First-principles data

| formula | symmetry | case | theory | remark | result | lab value |
|---|---|---|---|---|---|---|
| B3 aluminum arsenide | - | +4.5% uniaxial strain along [001] | PBE+D3(BJ) | - | volume 23.1 A^3/atom | unstrained AlAs (F-43m): volume 22.67 Å³/atom (diffraction) |
| GeSi₅ | Pmma, orthorhombic | -1.6% uniaxial strain along [010] | GGA-PBE | - | volume 20.7 A^3/atom | - |
| Sn₃Ge₃P₈ | R3̄m, rhombohedral | - | GGA-PBE | - | D(E) averaged from about 0.4 eV below to about 0.4 eV above E_F 0.491 states/eV per atom; G_Hill 10.88 GPa; VRH-averaged elastic modulus E 30.93 GPa; elastic stiffness c11 85.32 GPa; elastic stiffness c12 58.48 GPa; elastic stiffness c13 53.79 GPa | - |
| LiEu4B3N6 | Im-3m | - | PBE+U | - | magnetization M 2.00 μB per atom | - |
| ReWSe₄ | - | 2D sheet | r²SCAN | - | D(E) averaged from about 0.2 eV below to about 0.2 eV above E_F 0.275 states/eV per atom | - |
| InTe | I4/mcm | +1% biaxial strain in the (001) plane | GGA-PBEsol | - | strain perpendicular to the (001) plane -0.527 % | - |
| Mn3Ni6InGa2 | P-3m1 | -2.4% biaxial strain in the (0001) plane | GGA-PBE | - | strain perpendicular to the (0001) plane 2.223 % | - |
| Na₃SI | R3m, rhombohedral | - | PBEsol+D3 | - | total energy with respect to the Pm3̄m structure 0.00 meV/atom | - |
| B2 TaRu | Pm-3m | - | GGA-PBE | - | density ρ 14.66 g/cm^3; mean nearest-neighbour distance 2.748 Å; a-axis lattice constant 3.173 Å; average distance from the Ta site to its 8 nearest neighbors 2.748 Å | a = 3.187 Å (diffraction); TaRu (L1_0, P4/mmm): density 14.83 g/cm³ |
| monoclinic ZrO2 | P21/c | - | GLLB-SC | - | average electron effective mass 1.59 mₑ | - |
| CoPtGe2Si2 | R-3m | - | GGA-PBEsol | - | heat of formation -0.40 eV per atom | - |
| alpha-Sn | Fd-3m | - | GFN1-xTB (tight binding) | - | volume 34.4 A^3/atom | volume 34.19 Å³/atom (diffraction) |
| Zn₂HfSnO₆ | R3, rhombohedral | - | SevenNet-l3i5 (machine-learned potential) | - | heat of formation -2.08 eV per atom | - |
| polar orthorhombic hafnium dioxide | Pca2₁, orthorhombic | +3% uniaxial strain along [100] | GGA-PBE | - | a-axis lattice constant 5.426 Å; lattice parameter b 5.014 Å; lattice constant c 5.066 Å; density ρ 10.14 g/cm^3; mean nearest-neighbour distance 2.059 Å; shortest bond length from Hf to its first coordination sphere 2.035 Å | unstrained HfO2 (phase not stated): density 10.108 g/cm³ (X-ray diffraction) |
| Cd2AgIn | F-43m | - | vdW-DF-cx | - | volume 20.9 A^3/atom | - |
| Co₆TaGeSi | P6̄, hexagonal | no spin | revTPSS | doubtful: it includes the strain energy of another functional's geometry | energy relative to the ferromagnetically initialized state 17.60 meV per Co atom | - |
| TiVO₄ | Pc, monoclinic | -3% biaxial strain in the (010) plane | PW91 | - | calculated band-gap energy 0.00 eV | - |
| GaAl₂As₃ | P3m1, trigonal | - | GGA-PBEsol | - | bulk modulus 71 GPa | - |
| Ta₅TiN₃ | Cm, monoclinic | - | GGA-PBE | - | D(E) averaged from about 0.2 eV below to about 0.2 eV above E_F 0.318 states/eV per atom | - |
| CdI2-type tin(IV) selenide | - | +1.5% shear strain between [1-100] and [11-20] | HSE06@PBE | - | calculated smallest valence-to-conduction band gap at the same k-point 1.461 eV | unstrained SnSe2 (P-3m1): smallest direct gap 1.62 eV (optical measurement) |
| 8H-silicon carbide | - | +0.5% uniaxial strain along [1-100] | GGA-PBE | - | a-axis lattice constant 3.106 Å; lattice constant c 20.23 Å; density ρ 3.160 g/cm^3; mean nearest-neighbour distance 1.897 Å; shortest bond length from C to its first coordination sphere 1.896 Å; distance from C to its farthest first-shell neighbor 1.903 Å | SiC (6H, P63mc): density 3.22 g/cm³ (ceramic, commercial pressure-densified, proprietary additives); unstrained SiC (8H, P63mc): a = 3.079, c = 20.147 Å |
| rock-salt GaN | Fm-3m | - | WC | doubtful: it includes the strain energy of another functional's geometry | energy relative to wurtzite 440.5 meV/atom | - |
| InBNP | P3m1, trigonal | - | PBE+D3 | doubtful | elastic stiffness c44 52.13 GPa; ν_VRH 0.254; longitudinal wave velocity of the polycrystalline aggregate 6.784 km/s; transverse wave speed c_T in a polycrystalline solid 3.898 km/s; Θ_D (elastic) 535.0 K | - |
| HfTi₃O₈ | Immm, orthorhombic | +2.25% biaxial strain in the (001) plane, other dimensions held | GLLB-SC | - | calculated smallest valence-to-conduction band gap at the same k-point 4.023 eV | - |
| Ba2LaCu3O7 | Pmmm | -3% biaxial strain in the (001) plane | GGA-PBEsol | - | volume 13.0 A^3/atom | - |
| SnReS₄ | P2/m, monoclinic | - | r2SCAN+rVV10 | - | average distance from the Re site to its 6 nearest neighbors 2.398 Å | - |
| Zr₅CuPb₃ | P6₃/mcm, hexagonal | +0.5% biaxial strain in the (0001) plane | GGA-PBE | - | a-axis lattice constant 8.828 Å; lattice constant c 5.939 Å; density ρ 9.455 g/cm^3; mean nearest-neighbour distance 2.871 Å; shortest bond length from Cu to its first coordination sphere 2.718 Å; distance from Cu to its farthest first-shell neighbor 2.970 Å | - |
| Hf₂TaSe₆ | P3̄m1, trigonal | - | MS2 | - | D(E) averaged from about 0.2 eV below to about 0.2 eV above E_F 0.283 states/eV per atom | - |
| Cd₅Hg₃Te₈ | Pm, monoclinic | Pm order with 46% unlike pairs | vdW-DF-cx | - | calculated smallest valence-to-conduction band gap at the same k-point 0.154 eV | - |
| KBiSn₂O₆ | Amm2, orthorhombic | +2% uniaxial strain along [010] | HSE06@PBE | - | calculated smallest valence-to-conduction band gap at the same k-point 3.292 eV | - |
| W₃P | I4̄2m, tetragonal | - | GGA-PBEsol | - | volume 14.4 A^3/atom | - |
| Al5P4As | Imm2 | -3% uniaxial strain along [100] | GGA-PBEsol | - | volume 20.6 A^3/atom | - |